When MgGeN2 (Pna21) is measured, the band gap is 4.28 eV (film, optical transmittance). When magnesium germanium nitride (space group Pmc21, no. 26) is calculated with evGW0 from r2SCAN, the least direct gap by evGW0 is 4.12 eV.
As measured, Li2GeO3 (Cmc21) has an optical gap of 6.0 eV. When lithium metagermanate (space group Cc, no. 9) is calculated with evGW0 from r2SCAN, the least direct gap by evGW0 is 6.99 eV.
When Br4Ga2I3K (space group P1, no. 1) is calculated with evGW0 from r2SCAN, the least direct gap by evGW0 is 5.68 eV.
When CsLi3S2 (space group C2/m, no. 12) is calculated with evGW0 from r2SCAN, the least direct gap by evGW0 is 5.58 eV.